Rh5CuAl6 in Cmmm | DFT (PBEsol) (remark: without LO-TO splitting) | highest zone-center phonon: 393 cm⁻¹
Mg2ZnAl in Amm2 | PET-OMat-S (machine-learned potential) (remark: without LO-TO splitting) | highest zone-center phonon: 285 cm⁻¹
AuCu2Mg in I-4m2 | DFT (PBEsol) (remark: without LO-TO splitting) | highest zone-center phonon: 292 cm⁻¹
TaNbW2Co8 in P3m1 | PET-OMat-S (machine-learned potential) (remark: without LO-TO splitting) | highest zone-center phonon: 376 cm⁻¹
EuPd5 in F-43m | PET-OMat-S (machine-learned potential) (remark: without LO-TO splitting) | highest zone-center phonon: 269 cm⁻¹
CoPtCu6 in P-6m2 | PET-OMat-S (machine-learned potential) (remark: without LO-TO splitting) | highest zone-center phonon: 238 cm⁻¹
Ca3GdNP2 in Immm | MACE-MPA-0 (machine-learned potential) (remark: without LO-TO splitting) | highest zone-center phonon: 467 cm⁻¹
RbCaSbI6 in P312 | PET-MAD-S 1.6 (machine-learned potential) (remark: without LO-TO splitting) | highest zone-center phonon: 185 cm⁻¹
TiTcNiAl in F-43m | DFT (PBEsol) (remark: without LO-TO splitting) | highest zone-center phonon: 329 cm⁻¹
Ni4InGa5 in Cm | PET-OMat-S (machine-learned potential) (remark: without LO-TO splitting) | highest zone-center phonon: 265 cm⁻¹
Y4Hf3Ge3O18 in Cm | MACE-MPA-0 (machine-learned potential) (remark: without LO-TO splitting) | highest zone-center phonon: 864 cm⁻¹
BaSi2 in P4332, +1.5% biaxial strain in the (001) plane | r2SCAN meta-GGA (remark: without LO-TO splitting) | highest zone-center phonon: 344 cm⁻¹; vs experiment: BaSi2 (orthorhombic, Pnma): highest zone-centre phonon 486 cm⁻¹ (film, Raman microscopy)
Sn4Ta4TeSe3 in I4mm | rVV10 (remark: without LO-TO splitting) | highest zone-center phonon: 184 cm⁻¹
Ti4NbMo5 in P4/mmm | PET-OMat-S (machine-learned potential) (remark: without LO-TO splitting) | highest zone-center phonon: 254 cm⁻¹
Cd5ZnS2Te4 in P3m1 | DFT (PBEsol) (remark: without LO-TO splitting) | highest zone-center phonon: 302 cm⁻¹
FeCo5Zn2 in I4/mmm | MACE-MPA-0 (machine-learned potential) (remark: without LO-TO splitting) | highest zone-center phonon: 250 cm⁻¹